DFT results

At the r2SCAN level, RhIr₇ (Fm-3m) shows a formation enthalpy of 0.00 eV atom⁻¹.

According to HSE06, Zn₅STe₄ (I-4) (remark: without LO-TO splitting) has a maximum zone-center phonon frequency (no LO-TO splitting) of 277 cm^-1.

According to PBEsol+SOC, Fe4SbAs (Imma) has a net spin moment of 1.36 μB per atom.

According to r2SCAN+D3(BJ), SrCl2 (P-3m1) has an average volume per atom of 31.5 Å^3/atom. Experiment gives SrCl2 (Fm-3m) a volume of 28.30 Å³/atom (diffraction).

According to PBEsol, Rh₉CrTa₂ (P-3m1) (remark: without LO-TO splitting) has a maximum zone-center phonon frequency (no LO-TO splitting) of 263 cm^-1.

According to PBEsol, SbBPAs (Pmm2) has an average volume per atom of 20.7 Å^3/atom.

At the B3LYP level, KCoO2 (P4/nmm) (+2% biaxial strain in the (001) plane) (remark: not the ground state) shows an average volume per atom of 15.3 Å^3/atom. Experiment gives unstrained KCoO2 (P4/nmm) a volume of 14.36 Å³/atom (diffraction).

At the HSE06 level, CsAuF6 (R-3) (-2% biaxial strain in the (10-10) plane) shows a calculated Eg of 4.50 eV.

At the PBEsol level, AlPd₂La (Pmmn) (remark: without LO-TO splitting) shows a maximum zone-center phonon frequency (no LO-TO splitting) of 312 cm^-1.

At the r2SCAN level, CuGeAsTe (R3m) shows a near-Fermi-level density of states (DOS, window half-width ≈ 0.2 eV) of 0.265 states/eV per atom and an average electron speed at the Fermi level of 4.381 10⁵ m/s.

At the GW (G₀W₀@r2SCAN) level, GeSn₃O₈ (Pmmm) (on the lattice of HfSn3O8) shows a calculated Eg of 1.83 eV.

According to LAK, Al₂AgTi (P-6m2) has a near-Fermi-level density of states (DOS, window half-width ≈ 0.2 eV) of 0.453 states/eV per atom and an average electron speed at the Fermi level of 4.114 10⁵ m/s.

At the HSE06 level, zinc-blende GaN (F-43m) (-3% uniaxial strain along [111]) shows a calculated direct band gap of 2.959 eV. When unstrained GaN (zincblende, F-43m) is measured, the band gap is 3.3 eV (0 K, direct).

At the r2SCAN level, Y₂MgSiO₆ (I4/m) (on the lattice of MgLa2SiO6) shows a calculated direct band gap of 4.174 eV.

At the AM05 level, CaAg2In (P4/mmm) shows a calculated Eg of 0.00 eV.

At the HSE06 level, Heusler GaMnCo₂ (+1.6% uniaxial strain along [110], other dimensions held) (remark: doubtful; without LO-TO splitting) shows a maximum zone-center phonon frequency (no LO-TO splitting) of 254 cm^-1. Experimentally, GaMnCo2 (Fm-3m) has a highest zone-centre phonon of 260 cm⁻¹ (film, room-temperature infrared reflectance and transmittance).

At the PBEsol level, KBrI₂ (P6₃/mmc) shows a calculated Eg of 1.68 eV.

According to r2SCANh, BaSrNI (P6₃mc) has a calculated direct band gap of 2.548 eV.

At the TASK level, GeHfO3 (R3m) shows a calculated Eg of 5.08 eV.

At the r2SCAN level, 2H-Si (+3% biaxial strain in the (10-10) plane) shows a strain energy of 24.60 meV/atom and a mean biaxial stress (tension positive) of 6.236 GPa.

At the PET-OMAD-S (machine-learned potential) level, Sc3GaSe4Te2 (C2) (remark: doubtful: the cell and its end members may not have kept one structure) shows a mixing enthalpy with respect to Immm Sc₂Se₂Te and Immm Ga₂Se₂Te of 48.16 meV/atom.

According to r2SCAN, C15 Co₂Zr (Fd-3m) (-0.8% uniaxial strain along [001]) has a ρ_calc of 8.703 g/cm^3, a mean nearest-neighbour (NN) spacing of 2.548 angstrom, a minimum distance from Co to its nearest neighbors of 2.412 angstrom, a longest Co bond length in the first coordination shell of 2.425 angstrom and a mean transverse strain ε_trans of 0.264 %. As measured, unstrained Co2Zr (Fd-3m) has a density of 8.46 g/cm³.

At the PBEsol level, AuCuLaMg (R3m) shows a formation enthalpy of -0.43 eV atom⁻¹.

According to vdW-DF-C09, In3Al4Sb7 (R3m) has a calculated Eg of 0.53 eV.